Simulation summary

[r2SCAN+D4] rock-salt mercury telluride: mean atomic volume = 27.8 A^3/atom; vs observed: HgTe (F-43m): volume = 34.01 Å³/atom (diffraction)